First-principles data

Formula, Symmetry, lab value, Functional, Calculated bandgap [eV]
MgGeO3, "P-31c, #163", "MgGeO3 (Pbca): optical gap = 5.68 eV (polycrystal, 295 K, diffuse reflectance)", DFT-HSE06, 5.8
BiSb3S6, "P2_1/m, #11", -, DFT-HSE06, 1.4
Ga15TcON15, "Cm, #8", -, DFT-r2SCAN, 0.2
Ag16AuTa15O48, "R-3, #148", -, r2SCANh, 2.1
PbBe4TiO7, "P6_3mc, #186", -, DFT-r2SCAN, 3.2
BaCa4Te5, "P6_3/mmc, #194", -, DFT-HSE06, 2.1
Cu2Ga2GeSiS8, P1, -, DFT-HSE06, 3.1
Au4In7Bi, P-43m, -, DFT-r2SCAN, 0.0
LaAgOSe, "P4/nmm, #129", -, evGW0, 2.5
Rb2Hf3Te7, "P6_3/m, #176", -, DFT-HSE06, 1.0
Ta2Te3O14, P21/c, -, DFT-HSE06, 2.9
KMgBi, "P4/nmm, #129", "band gap = 0.02 eV (single crystal, 5.2 K, scanning tunnelling spectroscopy)", r2SCAN+rVV10, 1.0